Simulation summary

DFT-r2SCAN predicts that InPS4 (I-4) has a volume of 25.0 Å³/atom. Experiment gives it a volume of 23.87 Å³/atom (diffraction).
optB88-vdW predicts that MoO7SeZn2 (P2_1) has a calculated band gap of 3.62 eV.
LAK predicts that α-Hg3K2S8Sn2 has a formation energy of -0.60 eV/atom.
DFT-HSE06 gives chalcopyrite As2CdSn (I-42d) a bulk modulus of 55 GPa.
r2SCAN with independent particles and HSE06's gap gives antifluorite Mg2Sn (Fm-3m) (structure relaxed at the r²SCAN level) (remark: at long wavelengths) a refractive index of 3.93 and a birefringence of 0.000. In the lab, it shows a refractive index of 3.94.
BEEF-vdW predicts that the Ti-Ag compound Ti2Ag (I4/mmm) has a lattice constant a of 2.930 Å and a lattice constant c of 12.276 Å. In experiments on it, a = 2.95 Å (MoSi2 type (C11b)).
r2SCAN+D4 gives GdRh (Pm-3m) a formation energy of -0.77 eV/atom. When it is measured, the formation enthalpy is -144.8 kJ/mol (powder, direct synthesis calorimetry).
revTPSS gives corundum-type Ti2O3 (R-3c) an isotropic shear modulus of 88.0 GPa, an isotropic Young's modulus of 233 GPa, an isotropic Poisson's ratio of 0.327, an elastic constant C11 of 342 GPa, an elastic constant C12 of 168 GPa and an elastic constant C13 of 173 GPa. In the lab, it shows a shear modulus of 94.51 GPa (α-Al2O3 type, 296 K, Hill average of single-crystal constants, ultrasonic pulse) and a Poisson's ratio of 0.303 (α-Al2O3 type, 300 K, Hill average of single-crystal constants, ultrasonic pulse).
HSE06+D3 predicts that karrooite (MgO5Ti2) (Cmcm) has a calculated least direct gap of 4.63 eV. Experimentally, it has a band gap of 3.4 eV (pseudobrookite).
PBE+D3 predicts that fcc Cu has an elastic constant C33 of 210 GPa, an elastic constant C44 of 98.8 GPa and an elastic constant C66 of 98.8 GPa. Experimentally, it has a C44 of 75.4 GPa (cubic, single crystal, 298 K) and a C66 of 75.2 GPa (single crystal).
DFT-PBEsol predicts that orthorhombic CuTe has a lattice constant a of 3.183 Å, a lattice constant b of 3.949 Å and a lattice constant c of 7.005 Å. In experiments on CuTe (Pmmn), a = 3.154, b = 4.093, c = 6.962 Å (vulcanite, orthorhombic Pmmn, on the paper's own axes).
vdW-DF-cx gives α-Sb2Te3 a formation energy of -0.12 eV/atom. In the lab, Sb2Te3 (R-3m) shows a formation enthalpy of -56.5 kJ/mol, or -0.117 eV/atom (rhombohedral, 298 K).
r2SCAN+D4 gives the zinc tungsten oxide ZnWO4 (P2/c) a lattice constant a of 4.661 Å, a lattice constant b of 5.705 Å, a lattice constant c of 4.904 Å and a cell angle β of 90.49 degrees. Measurements on ZnWO4 (P2/c) find a = 4.699, b = 5.729, c = 4.937 Å (single crystal, 293 K, single-crystal X-ray diffraction, on the paper's own axes).
r2SCAN0 predicts that WOCl4 (I4) has a calculated least direct gap of 4.10 eV.
optB86b-vdW predicts that NaBaP3O9 (P212121) has a calculated least direct gap of 5.54 eV.
vdW-DF3-opt2 gives skutterudite As3Ir an elastic constant C33 of 260 GPa, an elastic constant C44 of 80.8 GPa and an elastic constant C66 of 80.8 GPa.
AM05 gives chalcopyrite AlCuTe2 a lattice constant a of 6.017 Å and a lattice constant c of 11.967 Å. In experiments on it, a = 6.023, c = 11.923 Å (chalcopyrite, 300 K, X-ray powder diffraction).
r2SCAN+rVV10 gives orthorhombic CuGeO3 (Pmma) a cohesive energy of 4.75 eV per atom.
DFT-HSE06 gives the Y-Ga compound YGa (Cmcm) a lattice constant a of 4.383 Å, a lattice constant b of 10.763 Å and a lattice constant c of 4.071 Å. Measurements on YGa (Cmcm) find a = 4.302, b = 10.86, c = 4.073 Å (diffraction, on the paper's own axes).
RPBE gives D019 GeMn3 a formation energy of -0.10 eV/atom.
HSE06+D3 predicts that FeO4Sb2 (P4_2/mbc) (remark: D3 may have made this false; in its own antiferromagnetic order) has a magnetic moment of 0.00 μB/atom.
revPBE+D3 gives the Ca-Bi compound CaBi2 (Cmcm) a lattice constant a of 4.674 Å, a lattice constant b of 16.604 Å and a lattice constant c of 4.512 Å. In the lab, it shows a = 4.696, b = 17.081, c = 4.611 Å (orthorhombic ZrSi2 type, 300 K, powder XRD, on the paper's own axes).
revPBE predicts that the silver telluride AgTe (Pnma) (remark: it relaxed far from the starting structure) has a calculated least direct gap of 0.39 eV. Experimentally, it has a band gap of 0.73 eV (orthorhombic).
SCAN predicts that AlB2-type B2Cr (P6/mmm) has a formation energy of -0.32 eV/atom. When B2Cr (P6/mmm) is measured, the formation enthalpy is -30 kcal/mol, or -0.434 eV/atom (hexagonal).